Calculated properties

With HSE, we obtain for Zn2TiTe4 in I-42m, No. 121 a calculated minimum direct band gap of 1.640 eV. As measured, unstrained ZrO2 (monoclinic, P21/c) has a smallest direct gap of 5.3 eV (electron energy loss spectroscopy). Calculations on monoclinic ZrO2 in P21/c (-1.5% uniaxial strain along [001]) with GGA-PBEsol yield a calculated minimum direct band gap of 3.695 eV. With r2SCAN+D3(BJ)-ATM, we obtain for C6H9N3S2 in P2_1, No. 4 (-1.2% biaxial strain in the (001) plane) a calculated minimum direct band gap of 2.201 eV. Calculations on ordered ZnSn0.75Si0.25P2 in C2, No. 5 (+2.4% biaxial strain in the (001) plane) with vdW-DF3-opt2 yield a calculated minimum direct band gap of 0.693 eV. With HSE, we obtain for rhombohedral perovskite BiAlO3 (-1% biaxial strain in the (10-10) plane) a calculated minimum direct band gap of 4.089 eV, an elastic strain energy of 2.036 meV atom⁻¹ and a direction-averaged in-plane stress σip (positive for tension) of -2.529 GPa. Calculations on Cu2HgSiSeS2Te in Cm, No. 8 with LDA yield a calculated minimum direct band gap of 0.235 eV. With HSE, we obtain for Sb4SiSe8 in F-43m, No. 216 a calculated minimum direct band gap of 1.641 eV. In experiments on unstrained InN (P63mc), the band gap is 0.69 eV. With r2SCAN+D3(BJ), we obtain for wurtzite indium nitride in P6_3mc, No. 186 (+3% shear strain between [11-20] and [1-100]) (remark: doubtful: the gap is so narrow that the bands may be crossed or inverted) a calculated minimum direct band gap of 0.025 eV.